{"compound": "trigonal GeSi₅C₅Sn", "space_group": "P3m1", "system": "+2.4% equibiaxial strain in (0001)", "method": "GFN1-xTB (tight binding)", "DOS near EF (about ±0.4 eV) [states/eV per atom]": 0.264}
{"compound": "cubic scandium monophosphide", "space_group": "Fm3̄m", "system": "keeping the ScAs lattice", "method": "r²SCAN", "DOS near EF (about ±0.2 eV) [states/eV per atom]": 0.095}
{"compound": "cubic gallium(III) antimonide", "method": "PW91", "computed energy band gap [eV]": 0.0, "experiment": "band gap 0.68 eV (zinc-blende, direct)"}
{"compound": "tetragonal niobium oxide phosphate", "space_group": "P4/nmm", "system": "shear strain of +2.25% between the [001] and [100] directions", "method": "PBEsol", "computed energy band gap [eV]": 3.0}
{"compound": "tetragonal titanium(I) fluoride", "space_group": "P4₂/mmc", "system": "under 10 GPa pressure", "method": "PBEsol", "mean atomic volume [Å^3/atom]": 13}
{"compound": "B2 AuCd", "system": "+1% equibiaxial strain in (110)", "method": "PET-OMAD-S (machine-learned potential)", "mean atomic volume [Å^3/atom]": 18, "experiment": "unstrained AuCd (Pm-3m): volume 18.30 Å³/atom (diffraction)"}
{"compound": "cubic Ru₃Ge", "space_group": "Pm3̄m", "method": "r²SCAN", "remark": "doubtful: it includes the strain energy of another functional's geometry", "ΔEf [eV atom⁻¹]": 0.2}
{"compound": "orthorhombic ordered Rb₀.₅Li₀.₅TaO₃", "space_group": "Amm2", "system": "-1% equibiaxial strain in (001)", "method": "mBJ", "computed Eg (direct) [eV]": 4.215}
{"compound": "tetragonal ZnSnO₂", "space_group": "P4mm", "method": "vdW-DF2", "computed energy band gap [eV]": 1.6}
{"compound": "hexagonal Zr₆AlSiC₄", "space_group": "P6̄m2", "method": "MACE-MPA-0 (machine-learned potential)", "lowest q = 0 optical phonon frequency ν_opt (minus sign if imaginary) [cm⁻¹]": 62.87}
{"compound": "cubic titanium mononitride", "space_group": "Fm3̄m", "system": "keeping the InN lattice", "method": "PBEsol", "mean nearest-neighbour distance [Å]": 2.320, "⟨dNN⟩ (Ti site, 6-fold coordination) [Å]": 2.320}
{"compound": "Mo2S3Se", "system": "sheet, -0.75% uniaxial strain along a shortest lattice vector", "method": "SCAN", "remark": "doubtful", "IP [eV]": 5.8}
{"compound": "monoclinic PtAgAu₂", "space_group": "P2/m", "method": "MACE-MPA-0 (machine-learned potential)", "ΔEf [eV atom⁻¹]": 0.0}
{"compound": "ScAl5N6", "space_group": "R3", "system": "+2% biaxial strain in the (11-20) plane", "method": "PET-OMAD-S (machine-learned potential)", "E_strain [meV atom⁻¹]": 8.072, "average in-plane normal stress (+ tensile, − compressive) [GPa]": 5.894}
{"compound": "monoclinic ordered In₀.₅Ga₀.₂₅Al₀.₂₅As", "space_group": "Cm", "method": "r²SCAN", "remark": "doubtful", "ε(0)": 14}
{"compound": "cubic MnPtNi₆", "space_group": "Fm3̄m", "system": "ε_[001] = -0.75%, uniaxial", "method": "SevenNet-l3i5 (machine-learned potential)", "E_strain [meV atom⁻¹]": 0.232, "applied uniaxial stress (σ > 0 for tension) [GPa]": -0.843}